Q: What does SCAN give for hcp Ti (at 15 GPa)?
A: The volume per atom is 15.4 Å^3/atom.
In experiments on Ti (P63/mmc) at ambient pressure, the volume is 17.66 Å³/atom (diffraction).

Task: estimate the PET-OMAD-S (machine-learned potential) result for fluorite-type Al2Pt (+4.5% biaxial strain in the (110) plane).
Answer: volume per atom 17.4 Å^3/atom
When unstrained Al2Pt (Fm-3m) is measured, the volume is 17.20 Å³/atom (diffraction).

Task: estimate the r2SCAN meta-GGA result for C3Ta2Ti (I4/mmm, No. 139).
Answer: volume per atom 10.8 Å^3/atom

Task: estimate the PET-MAD-S 1.6 (machine-learned potential) result for NbW2 (I4/mmm, No. 139).
Answer: volume per atom 16.6 Å^3/atom

Q: What does r2SCAN meta-GGA give for CNb (P-6m2, No. 187)?
A: The volume per atom is 11.6 Å^3/atom.
In the lab, CNb (Fm-3m) shows a volume of 11.16 Å³/atom (diffraction).

Q: What does r2SCAN meta-GGA give for CN2Nb2Ti (P-6m2, No. 187)?
A: The volume per atom is 10.7 Å^3/atom.

Q: What does DFT (PBEsol) give for B3InP4 (P-4m2, No. 115)?
A: The volume per atom is 14.3 Å^3/atom.

Q: What does optB88-vdW give for BaAu2 (P6/mmm) (-1% biaxial strain in the (10-10) plane)?
A: The volume per atom is 28.1 Å^3/atom.
Measurements on unstrained BaAu2 (P6/mmm) find a volume of 27.44 Å³/atom (diffraction).

Task: estimate the DFT (PBEsol) result for NiW3 (Pm-3m, No. 221).
Answer: volume per atom 14.4 Å^3/atom

Q: What does PET-OMAD-S (machine-learned potential) give for F3IRb4 (Pm-3m, No. 221)?
A: The volume per atom is 32.4 Å^3/atom.

Task: estimate the PET-MAD-S 1.6 (machine-learned potential) result for B2 ZrRu (Pm-3m) (-3% biaxial strain in the (001) plane).
Answer: volume per atom 16.7 Å^3/atom
In experiments on unstrained ZrRu (Pm-3m), the volume is 17.21 Å³/atom (diffraction).

Task: estimate the r2SCAN meta-GGA result for AlLaO3 (P-6m2, No. 187).
Answer: volume per atom 16.5 Å^3/atom
In experiments on AlLaO3 (Pm-3m), the volume is 11.11 Å³/atom (diffraction).

Task: estimate the PET-OMAD-S (machine-learned potential) result for anatase-type ZrO2 (I41/amd).
Answer: volume per atom 14.2 Å^3/atom
Measurements on ZrO2 (P21/c) find a volume of 11.73 Å³/atom (298 K, diffraction).

Task: estimate the DFT-LDA result for cubic TeZn.
Answer: volume per atom 26.7 Å^3/atom
Measurements on it find a volume of 28.22 Å³/atom (diffraction).

Q: What does r2SCAN+D3(BJ) give for BAl2P3 (P3m1)?
A: The volume per atom is 17.4 Å^3/atom.

Q: What does DFT-LDA give for ordered In0.5Ga0.5N (R3m, No. 160) (+3.6% uniaxial strain along [0001])?
A: The volume per atom is 13.5 Å^3/atom.